Formula; Space group; System; expt.; Method; Remark; Result
Ga2MoWO8F2; P-4m2; -1.6% uniaxial strain along [100]; -; r²SCAN; -; calculated VBM–CBM gap 3.67 eV
hexagonal scandium silver oxide ScAgO2; P6_3/mmc; at a pressure of 8 GPa; ScAgO2 (R-3m) at ambient pressure: optical gap 3.8 eV (powder, diffuse reflectance); HSE06; -; calculated VBM–CBM gap 3.58 eV
MoW3; Immm; +1% biaxial strain in the (010) plane; -; HSEsol; -; volume per atom 15.6 Å³ per atom
tetragonal ordered WGe0.5Si1.5; P4/mmm; -; -; PBEsol; -; volume per atom 13.7 Å³ per atom
tetragonal strontium ruthenium arsenide SrRu2As2; I4/mmm; -; -; r2SCAN+rVV10; -; DOS within ~0.2 eV of E_F 0.324 states/eV per atom
tetragonal ordered Mg0.2Cd0.8Te; I-4; -; -; PET-OMAD-S+D3(BJ) (machine-learned potential); without LO-TO splitting; highest-frequency Γ mode without LO–TO splitting 257 1/cm
monoclinic lead tantalum oxide PbTa2O6; C2/m; -; -; PBEsol; -; bulk modulus 99 GPa
NaTe; R3m; -; -; evGW0@r2SCAN; -; calculated E_g (direct) 1.722 eV
AcAg2BS4; I222; -; -; rMGGAC; -; electron effective mass m* 0.56 m_0
orthorhombic Zr2Hf2CN3; Cmmm; -; -; r2SCAN+SOC; -; volume per atom 12.1 Å³ per atom
2H-NiBaO3; P6_3/mmc; -3% [0001] uniaxial strain; -; OFR2; -; "E_strain 9.601 meV per atom; σ (uniaxial, tension positive) -7.890 GPa"
Mn2Co4In3Ga3; I4/mmm; -; -; r²SCAN; -; "DOS within ~0.4 eV of E_F 0.642 states/eV per atom; degree of spin polarisation around E_F -38.60 %; largest local magnetic moment (spin contribution) 3.726 μ_B"
monoclinic copper indium scandium oxide Cu2InScO4; P2/m; -; -; PET-OMAD-S (machine-learned potential); -; volume per atom 13.1 Å³ per atom
orthorhombic AlGaBSb3; Imm2; -; -; LDA; -; volume per atom 24.3 Å³ per atom
tetragonal intermetallic Zr3W2; I4/mmm; -; -; r2SCAN-L; -; enthalpy of formation 0.21 eV atom⁻¹
ReNbB2; Amm2; -; -; HSEsol; -; "DOS within ~0.2 eV of E_F 0.329 states/eV per atom; average electron speed at the Fermi level 7.082 10⁵ m/s"
tetragonal ordered Mg0.5Hg0.5Se; I-42d; -2% [001] uniaxial strain; -; TM; -; "E_strain 0.687 meV per atom; σ (uniaxial, tension positive) -0.380 GPa"
monoclinic Al3GaPN3; Pm; -; -; PET-OMAD-S (machine-learned potential); -; "isotropic shear modulus μ (Hill approximation) 75.52 GPa; modulus of elasticity (Hill average) 193.9 GPa; Poisson's ratio (Hill) 0.284; empirical Vickers hardness estimate 11.40 GPa; longitudinal sound speed in the polycrystalline material 8.227 km s⁻¹; transverse sound velocity v_t of the polycrystalline aggregate 4.521 km s⁻¹"
rhombohedral Cs2FBr; R-3m; -; -; PBEsol; without LO-TO splitting; highest-frequency Γ mode without LO–TO splitting 149 1/cm
trigonal IrTeBr; P3m1; -; -; r2SCAN+D3(BJ); -; enthalpy of formation -0.41 eV atom⁻¹
orthorhombic ordered Cs0.5Rb0.5Mg0.25Cd0.75P; Fmm2; -; -; r²SCAN; doubtful; ε_s 13.5
hcp Ar; P6_3/mmc; at a pressure of 4 GPa; -; PET-OMat-S+D3(BJ) (machine-learned potential); -; volume per atom 29.7 Å³ per atom
tetragonal potassium aluminum sulfide KAlS2; P-4m2; -; -; PBEsol; -; volume per atom 25.7 Å³ per atom
RbMgCl3; Pm-3m; -1% biaxial strain in the (110) plane; unstrained RbMgCl3 (P63/mmc): volume 25.54 Å³/atom (diffraction); PBEsol; -; volume per atom 24.2 Å³ per atom